Calculated properties

Measurements on YCo2 (amorphous) find a saturation moment per atom of 1.07 μB (per Co atom, extrapolated to 0 K). r2SCAN gives cubic Laves phase YCo<sub>2</sub> [Fd-3m] a net spin moment of 0.7 μB per atom.
Measurements on Be2GeO4 (R-3) find a density of 3.868 g/cm³. r2SCAN gives Be<sub>2</sub>GeO<sub>4</sub> [P-1] a mass per unit volume of 3.88 g/cm³, an energy above the lowest-energy combination of other phases of 31 meV/atom and an E<sub>coh</sub> of 5.73 eV per atom.
r2SCAN+rVV10 gives TiSnMoO<sub>7</sub> [P2<sub>1</sub>/c] an average volume per atom of 12 Å^3/atom.
r2SCAN predicts that GaTiW<sub>3</sub>Si<sub>8</sub>N<sub>16</sub> [P-6m2] has an average volume per atom of 12 Å^3/atom.
an estimate of Ce³⁺'s light (PBEsol ΔSCF and a learned potential's force constants) gives Rb<sub>2</sub>GdScO<sub>4</sub> [P2/m] a predicted Stokes shift ΔS of the Ce³⁺ activator of 0.25 eV and an est. emission FWHM per band (Ce³⁺ doublet, 300 K) of 217 meV.
a calculation of effective masses (r2SCAN on HSE06's structure, without spin-orbit coupling) gives Bi<sub>2</sub>MgO<sub>4</sub> [P4<sub>2</sub>/mbc] a vertical energy spacing from the valence band edge to the next band below of 0.00 eV.
vdW-DF3-opt2 gives Bi2Se3 [P321] a net spin moment of 0.0 μB per atom.
r2SCAN predicts that Ni<sub>2</sub>GeSi<sub>3</sub> [R3m] has a mass per unit volume of 5.59 g/cm³, an energy above the lowest-energy combination of other phases of 69 meV/atom, an E<sub>coh</sub> of 4.80 eV per atom and a density of states at the Fermi energy of 0.28 per eV per atom.
r2SCAN+rVV10 predicts that HfTe<sub>8</sub> [R-3] has an incompressibility of 26 GPa.
r2SCAN predicts that a double perovskite Sr<sub>2</sub>MgWO<sub>6</sub>(112) slab [I4/m] (remark: perhaps lowered by a distortion) has a γ<sub>surf</sub> of 1.2 J/m2.
r2SCAN predicts that a Mg<sub>2</sub>TlSn<sub>2</sub>As<sub>5</sub>(011) slab [C2] (remark: may be polar) has a γ<sub>surf</sub> of 0.6 J/m2.
r2SCAN predicts that a Ti<sub>4</sub>Ta<sub>2</sub>C<sub>5</sub>(10-1) slab [C2/m] has a γ<sub>surf</sub> of 2.1 J/m2.
r2SCAN gives Mg<sub>7</sub>MnScGa<sub>8</sub>Al<sub>7</sub>O<sub>32</sub> [P1] an enthalpy of formation of -2.8 eV per atom.
r2SCAN predicts that PaPtSn [F-43m] has an incompressibility of 112 GPa.
r2SCAN+rVV10 gives CaInSn<sub>2</sub>N<sub>2</sub> [P-3m1] an incompressibility of 61 GPa.
r2SCAN+U predicts that Li2Ni3O2F4 [C2/m] has an enthalpy of formation of -2.2 eV per atom.
PBEsol predicts that Sr<sub>5</sub>RuO<sub>8</sub> [Pbam] has an enthalpy of formation of -2.3 eV per atom.
r2SCAN gives GaAl<sub>3</sub>O<sub>6</sub> [P2<sub>1</sub>] an average volume per atom of 9 Å^3/atom.
a learned potential, on slabs that it relaxed and DFT didn't gives Fe5Sb4 [I4/m] an area-weighted surface energy of the Wulff shape (MLIP-relaxed slabs, no DFT relaxation) of 0.88 J/m2, a relative area of the predominant {hkl} family on the equilibrium crystal shape (ECS), from MLIP-optimized slabs without DFT reoptimization of 55 %, an equilibrium morphology flatness from MLFF-optimised slabs without DFT re-optimisation of 1, an elongation of the Wulff construction from slabs optimized with a machine learning interatomic potential but not with DFT of 1.79 and a sphericity Ψ of the Wulff construction from slabs optimized with a machine-learned interatomic potential and not with DFT of 0.89.
r2SCAN gives Hf<sub>3</sub>S<sub>4</sub> [P6<sub>3</sub>/m] an incompressibility of 81 GPa.
r2SCAN+rVV10 predicts that SrCa2SnTe4 [I4/mmm] has an average volume per atom of 33 Å^3/atom.
r2SCAN+rVV10 gives the (101) surface of RhO2 [Pnma] a work function Φ of 6.5 eV.
r2SCAN predicts that As incorporated on the Se sublattice in LiPb<sub>3</sub>SiSe<sub>4</sub>Cl<sub>3</sub> [P6<sub>3</sub>] has a room-temperature linewidth of the acceptor emission band of 0.38 eV.
r2SCAN+D4 predicts that a Zr<sub>2</sub>(OH)<sub>2</sub>C(0001) slab [R-3m] has a γ<sub>surf</sub> of 0.2 J/m2.
r2SCAN predicts that a MoSi<sub>2</sub>(102) slab [Pnma] has a γ<sub>surf</sub> of 2.1 J/m2.
HSE06 gives Cd<sub>2</sub>TeS [P-4m2] an enthalpy of formation of -0.6 eV per atom.
the study of adsorption in HSE06+D4 (starting from r2SCAN's structures) gives a Sr<sub>7</sub>Bi<sub>2</sub>O<sub>12</sub>(01-12) slab [R32] (slab: large) an energy change on hydrogen adsorption using the HSE06 hybrid functional with Grimme's D4 dispersion of -1.83 eV.
r2SCAN+rVV10 gives PbCu<sub>2</sub>HgTe<sub>4</sub> [I-42m] a shear modulus μ of 16 GPa and a modulus of elasticity of 43 GPa.
r2SCAN, with a core hole gives Y<sub>3</sub>Ge<sub>5</sub>Br [Pmmn] (element: Ge) a site-averaged germanium 3d5/2 XPS binding energy calculated with a core hole of 28.38 eV and a range of Ge 3d5/2 core-level binding energies across sites of 0.08 eV.
HSE06 gives AgCuSb<sub>2</sub>S<sub>4</sub> [Pmc2<sub>1</sub>] a computed direct gap E<sub>g</sub>^dir of 1.68 eV.
r2SCAN gives LiSr<sub>3</sub>AlSb<sub>2</sub>Se<sub>2</sub> [P2/m] a mass per unit volume of 4.40 g/cm³, an energy above the lowest-energy combination of other phases of 8 meV/atom and an E<sub>coh</sub> of 3.80 eV per atom.
r2SCAN predicts that Be4TeS3 [Pmn21] has an incompressibility of 84 GPa.